DFT results

NaPtVF6 (P4_2nm, tetragonal)
functional: PBE+U
ΔEf: -2.42 eV/atom

Ti2Nb3CrN6 (P3m1, trigonal), under uniaxial strain of -2% in the [11-20] direction
functional: PBEsol
mean lateral strain ε_lat: 0.630 %

Cs2PtBr3F3 (Fmm2, orthorhombic)
functional: r2SCAN
ΔEf: -1.82 eV/atom

ordered NbAs0.25P0.75 (P1, triclinic)
functional: PBE
V/N: 16.4 Å³/atom

beta-tin germanium
functional: GFN1-xTB (tight binding)
V/N: 19.2 Å³/atom
lab value: Ge (Fd-3m): volume = 22.64 Å³/atom (298 K, diffraction)

Nb4S3O5, sheet
functional: PBEsol
average nearest-neighbour interatomic distance: 2.140 Å
distance between the outermost atomic planes: 3.403 Å
lattice parameter along the a axis: 6.211 Å
lattice constant b: 10.47 Å
average Nb-site bond length (first coordination sphere): 2.063 Å

Ta2WZrSi4 (Pmm2)
functional: PBE
ΔEf: -0.24 eV/atom

ordered InCl0.5I0.5 (Amm2, orthorhombic), under uniaxial strain of +0.75% in the [010] direction
functional: HSE06@PBE
calculated E_gap: 1.33 eV